Calculations on Ni2Pt2Al (space group C2/m) with DFT-HSE06 (remark: without LO-TO splitting) yield an ω_max(Γ) of 313 1/cm.
With DFT-HSE06, we obtain for NiW3B4 (space group Cm) (shear strain of +5.4% between the [100] and [010] directions) (remark: without LO-TO splitting) an ω_max(Γ) of 794 1/cm.
Calculations on BeMg4S4Te (space group R3m) with DFT-r2SCAN (remark: without LO-TO splitting) yield an ω_max(Γ) of 602 1/cm.
With DFT-HSE06, we obtain for Cs2RbPF6 (space group Fm-3m) (remark: without LO-TO splitting) an ω_max(Γ) of 479 1/cm.
With r2SCAN+rVV10, we obtain for TiHfSSe3 (space group P3m1) (remark: without LO-TO splitting) an ω_max(Γ) of 323 1/cm.
Calculations on eta-Ti3N2 (space group R-3m) with HSE12 (remark: without LO-TO splitting) yield an ω_max(Γ) of 578 1/cm.
Calculations on ZrTeS4 (space group P2/m) (shear strain of +5.4% between the [100] and [010] directions) with HSE06+D3 (remark: without LO-TO splitting) yield an ω_max(Γ) of 328 1/cm.
Calculations on Cu2CdSiSSe3 (space group Cm) (+1.6% strain along [100], no Poisson relaxation) with DFT-HSE06 (remark: without LO-TO splitting) yield an ω_max(Γ) of 468 1/cm.
Experiment gives unstrained Nb2O5 (N, C2/m) a highest zone-centre phonon of 995 cm⁻¹ (298 K). Calculations on niobium pentoxide (space group C2/m) (+3% strain along [001], no Poisson relaxation) with DFT-r2SCAN (remark: without LO-TO splitting) yield an ω_max(Γ) of 954 1/cm.
With PET-OMat-S (machine-learned potential), we obtain for Ag4Zn2Ge (space group Cmmm) (remark: without LO-TO splitting) an ω_max(Γ) of 185 1/cm.
Calculations on TaAu2 (space group I4/mmm) with PET-OMAD-S (machine-learned potential) (remark: without LO-TO splitting) yield an ω_max(Γ) of 159 1/cm.
Calculations on Zr2Ti2BiSb (space group I4mm) with DFT-HSE06 (remark: without LO-TO splitting) yield an ω_max(Γ) of 295 1/cm.
Calculations on Ta5Rh2 (space group I4/mmm) with DFT-r2SCAN (remark: without LO-TO splitting) yield an ω_max(Γ) of 197 1/cm.
Calculations on hexagonal Ge2Bi2Te5 with DFT (LDA) (remark: without LO-TO splitting) yield an ω_max(Γ) of 161 1/cm.
Calculations on VSSe (space group P6_3mc) with rVV10 (remark: without LO-TO splitting) yield an ω_max(Γ) of 366 1/cm.
With PET-OMat-S (machine-learned potential), we obtain for RhAlCu6 (space group P4/mmm) (remark: without LO-TO splitting) an ω_max(Γ) of 303 1/cm.
Calculations on RbTcF6 (space group Fm-3m) with DFT-r2SCAN (remark: without LO-TO splitting) yield an ω_max(Γ) of 671 1/cm.
With DFT-r2SCAN, we obtain for SrAu2Ga (space group R-3m) (remark: without LO-TO splitting) an ω_max(Γ) of 164 1/cm.
As measured, SiS2 (Ibam) has a highest zone-centre phonon of 630 cm⁻¹ (bulk chain structure of edge-sharing tetrahedra, Raman). Calculations on orthorhombic SiS2 (space group Ibam) with DFT (LDA) (remark: doubtful: it relaxed to a cell whose proportions differ from the given one's by over 8%; without LO-TO splitting) yield an ω_max(Γ) of 622 1/cm.
With DFT-PBEsol, we obtain for MoNi6Zn (space group P4/mmm) (on the lattice of MoPd6Zn) (remark: without LO-TO splitting) an ω_max(Γ) of 186 1/cm.
Calculations on Ca4Bi6O13 (space group Amm2) (15 GPa) with DFT-r2SCAN (remark: without LO-TO splitting) yield an ω_max(Γ) of 750 1/cm.
Calculations on Na4KI5 (space group Immm) with DFT-PBEsol (remark: without LO-TO splitting) yield an ω_max(Γ) of 158 1/cm.
Calculations on CuAgZnGeS4 (space group I-4) with DFT-PBEsol (remark: without LO-TO splitting) yield an ω_max(Γ) of 362 1/cm.
With DFT-PBEsol, we obtain for Mg2ZnO3 (space group Immm) (shear strain of +2.4% between the [010] and [100] directions) (remark: without LO-TO splitting) an ω_max(Γ) of 489 1/cm.